Task: estimate the PBE+D3(BJ) result for CaN2 in I4/mmm, #139.
Answer: mean atomic volume 13 Å^3/atom

Q: What does r2SCAN+D3(BJ) give for GaTlSeTe in R3m, #160?
A: The mean atomic volume is 30 Å^3/atom.

Task: estimate the DFT (LDA) result for GaFeCs2S4 in C2, #5 ((001) in-plane biaxial strain of -3%).
Answer: mean atomic volume 26 Å^3/atom

Q: What does DFT (LDA) give for Ge2SiN4 in Pm, #6 (uniaxial [010] strain of +1%)?
A: The mean atomic volume is 12 Å^3/atom.

Task: estimate the DFT-PBE result for Pt2Pd2Fe3Mn in P4mm, #99.
Answer: mean atomic volume 14 Å^3/atom

Task: estimate the DFT-PBEsol result for Zn3SSe2 in P3m1, #156 (uniaxial [1-100] strain of +1%).
Answer: mean atomic volume 21 Å^3/atom

Task: estimate the DFT-PBEsol result for Ni2MnGa in I4/mmm.
Answer: mean atomic volume 12 Å^3/atom

Task: estimate the rev-vdW-DF2 result for W4PCl in P4mm, #99.
Answer: mean atomic volume 17 Å^3/atom

Q: What does DFT-PBEsol give for SnO2 in P3_221, #154?
A: The mean atomic volume is 17 Å^3/atom.
In experiments on SnO2 (P42/mnm), the volume is 11.92 Å³/atom (diffraction).

Q: What does DFT-PBE give for In3Pd5 in Pbam, #55?
A: The mean atomic volume is 17 Å^3/atom.
When it is measured, the volume is 16.35 Å³/atom (diffraction).

Q: What does DFT-PBE give for FeCsS2 in Immm, #71 (uniaxial [010] strain of +1.5%) (remark: doubtful: it relaxed to a cell whose proportions differ from the given one's by over 8%)?
A: The mean atomic volume is 30 Å^3/atom.
Experimentally, unstrained FeCsS2 (Immm) has a volume of 28.79 Å³/atom (diffraction).

Task: estimate the DFT-PBEsol result for Al8Mn4Sc in I4/mmm, #139.
Answer: mean atomic volume 14 Å^3/atom
Experiment gives it a volume of 14.99 Å³/atom (diffraction).

Q: What does r2SCAN+rVV10 give for NbBiPb2O6 in Amm2, #38?
A: The mean atomic volume is 17 Å^3/atom.

Q: What does DFT-PBEsol give for HgCd2SeTe2 in P3m1, #156?
A: The mean atomic volume is 32 Å^3/atom.

Task: estimate the DFT-PBEsol result for FeMo in Cmme, #67 (uniaxial [100] strain of -1%).
Answer: mean atomic volume 13 Å^3/atom

Q: What does PET-OMat-S (machine-learned potential) give for GaNiLa2Sb4 in P-4m2, #115?
A: The mean atomic volume is 25 Å^3/atom.

Q: What does PET-MAD-S 1.6 (machine-learned potential) give for NbP in I4_1md, #109 ((001) in-plane biaxial strain of -2%)?
A: The mean atomic volume is 16 Å^3/atom.

Task: estimate the DFT-PBEsol result for CoFeO2 in P3m1, #156 (uniaxial [0001] strain of +1.5%).
Answer: mean atomic volume 9 Å^3/atom

Task: estimate the SevenNet-l3i5+D3(BJ) (machine-learned potential) result for Y2O3 in R-3c.
Answer: mean atomic volume 15 Å^3/atom
Experimentally, Y2O3 (Ia-3) has a volume of 14.87 Å³/atom (diffraction).

Q: What does GFN1-xTB (tight binding) give for Ga2AlIn3N6 in P31m, #157 (uniaxial [0001] strain of -3%)?
A: The mean atomic volume is 15 Å^3/atom.

Q: What does DFT-PBE give for MnCoAs2 in Pmn2_1, #31 (external pressure of 8 GPa)?
A: The mean atomic volume is 13 Å^3/atom.

Task: estimate the DFT-PBEsol result for GaYInScN4 in P2/m, #10 (uniaxial [100] strain of +0.8%).
Answer: mean atomic volume 12 Å^3/atom

Q: What does PET-OMAD-S (machine-learned potential) give for NiNbSi in F-43m, #216 (external pressure of 6 GPa)?
A: The mean atomic volume is 14 Å^3/atom.

Task: estimate the rSCAN result for Al5Mo in P6_322, #182.
Answer: mean atomic volume 15 Å^3/atom
As measured, it has a volume of 15.43 Å³/atom (diffraction).